When MnFeRhGa (P4̄m2) is calculated with r2SCAN, the plasma energy is 2.92 eV, the root-mean-square Fermi velocity is 2.67 ×10⁵ m/s, the figure of merit ρ0λ is 21.7 ×10⁻¹⁶ Ω m², the lowest plasma frequency ωp is 2.61 eV, the maximum plasma frequency is 3.06 eV and the electrical resistivity times electron mean free path (ρ·λ) for transport along the best axis is 18.8 ×10⁻¹⁶ Ω m². When NaSrCuF₆ (P312) is calculated with r2SCAN, the Cu–F nearest-neighbor distance is 1.89 angstrom, the Na–F nearest-neighbor distance is 2.23 angstrom and the Sr–F nearest-neighbor distance is 2.44 angstrom. We ran r2SCAN on WMn₂B₄ (Immm) and found that its E_form is -0.39 eV/atom. As measured, Ba2In2O5 (Ima2) has an optical gap of 2.94 eV (at an unstated temperature, by diffuse reflectance spectroscopy, on a polycrystal). When Ba2In2O5 (Ima2) is calculated with GW (G₀W₀@r2SCAN), the calculated energy band gap is 2.57 eV. We ran r2SCAN+U on CsNaNpF₆ (P3̄1c) and found that its number of 2p electrons per fluorine atom in filled states is 5.6 and its occupied F 2p band center relative to the valence band maximum is -3.53 eV. When LiBiP₂O₇ (P2₁) is calculated with r2SCAN, the conduction-band density-of-states effective mass is 3.0 m_e, the effective density of states in the conduction band at 300 K is 1.3e+20 per cm³, the energy difference between the first and second conduction bands is 0.23 eV, the mh is 5.7 m_e, the valence-band density-of-states effective mass is 6.8 m_e and the VB effective density of states at 300 K is 4.5e+20 per cm³. When hexagonal CsNiF3 (P63/mmc) is calculated with r2SCAN+U, the depth of the other spin channel's band edge below the valence band maximum is 0.12 eV and the width of the fully spin-polarized energy window above the CBM is 0.70 eV. We ran r2SCAN+rVV10 on Be(NH₃)₄Cl₂ (Pna2₁) and found that its electron effective mass along c is 0.45 m_e, its electron effective mass along b is 0.47 m_e and its electron effective mass along the a axis is 0.47 m_e. When Rb₃MnF₅ (I4/mcm) is calculated with r2SCAN+U, the Mn–F nearest-neighbor distance is 1.97 angstrom and the Rb–F nearest-neighbor distance is 2.72 angstrom. We ran r2SCAN on Ti4CBi2N (P-3m1) and found that its E_form is -0.80 eV/atom. We ran r2SCAN on La₄PdAg₃ (Pmm2) and found that its magnetic polarization J is 0.032 T and its spin polarization ratio at the Fermi level is 5 %. We ran r2SCAN with spin–orbit coupling on Re3HS4 (C2/m) and found that its valence-band spin splitting Δv is 0.00 meV, its k-linear spin-splitting coefficient of the valence band is 0.00 eV Å, its spin-splitting energy ΔE (CB) is 0.00 meV and its spin-splitting coefficient α for conduction electrons is 0.00 eV Å. When Y6BiSb2As3 (C2/m) is calculated with r2SCAN+rVV10, the electronic DOS at the Fermi energy is 0.12 per eV per atom. When RbTlSe₅ (Cm) is calculated with r2SCAN+rVV10 shifted to the HSE06 gap, the refractive index at 589 nm normal to the bc plane is 3.22, the refractive index n along [010] at λ = 589 nm is 4.33 and the nc(589 nm) is 4.84. When Sr₃Ce₂PuN₆ (C2/m) is calculated with r2SCAN, the electron band mass is 8.50 m_e. When TlAgMn₂Br₈ (P3̄) is calculated with HSE06, the magnitude of the largest Mn magnetic moment within atomic spheres is 4.29 μ_B, the magnitude of the largest Ag magnetic moment within atomic spheres is 0.38 μ_B and the magnitude of the largest Br magnetic moment within atomic spheres is 0.13 μ_B. When monoclinic Pt₃Si is calculated with r2SCAN, the V/N is 14.9 Å³/atom. We ran r2SCAN on Fe₃Al₂Si (P6₃/mmc) and found that its abs. cross section per particle volume (small sphere in water, 400–700 nm) is 11 μm²/μm³ and its abs. cross section per particle volume (small sphere in water, 700–1350 nm) is 4.2 μm²/μm³. When LaMgGa₄ (P6/mmm) is calculated with r2SCAN, the interband imaginary permittivity ε″ at 0.5 eV is 63, the interband imaginary permittivity ε″ at 0.75 eV is 68, the interband imaginary permittivity ε″ at 1 eV is 92, the interband imaginary permittivity ε″ at 1.25 eV is 51, the interband imaginary permittivity ε″ at 1.5 eV is 31 and the interband imaginary permittivity ε″ at 2 eV is 22. We ran r2SCAN on Gd₂Ti₄O₁₁ (C2/c) and found that its number of 5d electrons per gadolinium atom in filled states is 1.1, its occupied Gd 5d band center relative to the valence band maximum is -2.53 eV, its number of 4f electrons per gadolinium atom in filled states is 7.1, its occupied Gd 4f band center relative to the valence band maximum is -2.06 eV, its number of 3d electrons per titanium atom in filled states is 2.0 and its occupied Ti 3d band center relative to the valence band maximum is -2.77 eV. When MoCuP₂ (P6₃/mmc) is calculated with r2SCAN, the plasma energy is 4.11 eV, the root-mean-square Fermi velocity is 5.36 ×10⁵ m/s, the figure of merit ρ0λ is 16.2 ×10⁻¹⁶ Ω m², the lowest plasma frequency ωp is 3.58 eV, the maximum plasma frequency is 4.35 eV and the electrical resistivity times electron mean free path (ρ·λ) for transport along the best axis is 14.3 ×10⁻¹⁶ Ω m². We ran r2SCAN on La₃RhIrPdSn₃ (P6̄) and found that its E_form is -0.96 eV/atom. When CaAuInGa (Cmc2₁) is calculated with r2SCAN, the mean net atomic charge of Ca from Bader analysis is 1.39 e, the mean net atomic charge of Au from Bader analysis is -1.33 e, the mean net atomic charge of In from Bader analysis is 0.02 e and the mean net atomic charge of Ga from Bader analysis is -0.08 e. When C₂₆H₃₇ClO₆SSi (P1) is calculated with r2SCAN+rVV10, the zz component of the Si electric-field-gradient tensor in its principal axis system is 5.10 ×10²¹ V/m², the EFG asymmetry parameter η at the Si site is 0.15, the zz component of the S electric-field-gradient tensor in its principal axis system is 1.71 ×10²¹ V/m², the EFG asymmetry parameter η at the S site is 0.65, the absolute value of eQV_zz/h at the sulfur nucleus is 2.87 MHz and the highest pure quadrupole resonance frequency of sulfur is 1.53 MHz.